Simulation summary

Within PBEsol, Ba3As2Sb in P-62m (-3.6% equibiaxial strain in (10-10), other strain components zero) (remark: doubtful: the gap is so narrow that the bands may be crossed or inverted) is found to have a calculated minimum vertical band gap of 0.286 eV.

Within B3PW91, Cs2SnF2Br4 in C2/m is found to have a calculated minimum vertical band gap of 4.107 eV.

Within HSEsol, SrSiV2O8 in P-3m1 (remark: doubtful: the cell's symmetry or starting geometry may have kept it from a lower structure) is found to have a calculated minimum vertical band gap of 4.438 eV.

MgBePbGeAs4 in C2 was studied in GW (G0W0 from r2SCAN) (remark: doubtful), where its calculated minimum vertical band gap equals 0.627 eV.

Sr4SbPBr2 in P21/m was studied in HSE06, where its calculated minimum vertical band gap equals 1.593 eV.

Within HSE06, KCuIn2Se4 in I-42m is found to have a calculated minimum vertical band gap of 0.785 eV.

MgBeGe2P4 in I-4 (on the lattice of MgBeSi2P4) was studied in MS0, where its calculated minimum vertical band gap equals 1.734 eV.

Within vdW-DF2, monoclinic CBr4 (at a pressure of 2 GPa) is found to have a calculated minimum vertical band gap of 2.525 eV.

C11H7AuIN in P-1 was studied in rVV10, where its calculated minimum vertical band gap equals 2.402 eV.

Within HSE06, brannerite-type ZnV2O6 in C2/m (-3% (010) biaxial strain) is found to have a calculated minimum vertical band gap of 3.582 eV. In the lab, unstrained ZnV2O6 (C2/m) shows a smallest direct gap of 2.6 eV (powder, diffuse reflectance).

C14H10B2Cl4O4 in P-1 was studied in HSE06+D3(BJ), where its calculated minimum vertical band gap equals 3.826 eV.

Within HLE17, Al5P2As3 in I-4m2 (at a pressure of 4 GPa) is found to have a calculated minimum vertical band gap of 2.553 eV.

Sc3GaAl4N8 in Cm (+2% biaxial strain in the (010) plane, other dimensions held) was studied in GW (G0W0 from r2SCAN), where its calculated minimum vertical band gap equals 4.316 eV.

Ca3Ga2O6 in I4/mmm was studied in HSE06, where its calculated minimum vertical band gap equals 4.152 eV.

Within HSE06, Sr4Ti3O10 in I4/mmm (at 12 GPa) is found to have a calculated minimum vertical band gap of 3.755 eV.

Within HSE12, CO2 in R-3c is found to have a calculated minimum vertical band gap of 8.983 eV.